DFT results

Compound & Symmetry & System & Functional & Result & lab value \\
\hline
CuFe$_{11}$O$_{16}$ & C2 & - & PBE+U & net magnetization 0.11 μ_B/atom & - \\
spinel O$_{4}$Sc$_{2}$Zn & - & (001) plane strained biaxially by -2% & rigid-ion Morse (force field) & elastic strain energy 7.873 meV atom⁻¹; ⟨σ$_{∥}$⟩ (tension positive) -5.460 GPa & - \\
AlO$_{3}$Y & R32 & - & GW (G0W0@PBE) & computed minimum direct band gap 6.162 eV & - \\
Al$_{2}$O$_{6}$SrTi & R32 & at p = 1.5 GPa & r²SCAN & volume 10.0 Å3/atom & - \\
O$_{2}$Se & Pmc2$_{1}$ & (001) plane strained biaxially by +1% & PBE+D3(BJ) & average electron effective mass 0.96 m_e & - \\
O$_{2}$Si & Ibam & at p = 8 GPa & PBE+D3(BJ) & computed minimum direct band gap 5.347 eV & O2Si (P42/mnm) at ambient pressure: optical gap 8.75 eV (single crystal, 290 K, optical absorption threshold) \\
S$_{2}$W & - & isolated sheet, uniaxial strain of +0.8% in the sheet plane, transverse to the shortest primitive vector & Stillinger-Weber (force field) & lowest q = 0 optical phonon frequency ν$_{opt}$ (minus sign if imaginary) 276.4 1/cm & - \\
ZrNb3O8 & Cmmm & - & MACE-MPA-0 (machine-learned potential) & ΔE$_{f}$ -2.79 eV/atom & - \\
BrNSr$_{2}$ & R$\bar{3}$m & - & PBE+D3(BJ) & volume 24.2 Å3/atom & volume 24.37 Å³/atom (diffraction) \\
Sc3In2N5 & I4/mmm & - & PW91 & average electron effective mass 0.26 m_e & - \\
As$_{3}$GaIn$_{3}$Sb & Amm2 & - & PBEsol & B$_{0}$ 53 GPa & - \\
Hf$_{2}$N$_{6}$VZr$_{3}$ & C2 & under uniaxial strain of -1.5% in the [010] direction & r²SCAN & maximum first-shell bond length around hafnium 2.251 angstrom; strain averaged over the two transverse directions 0.429 % & - \\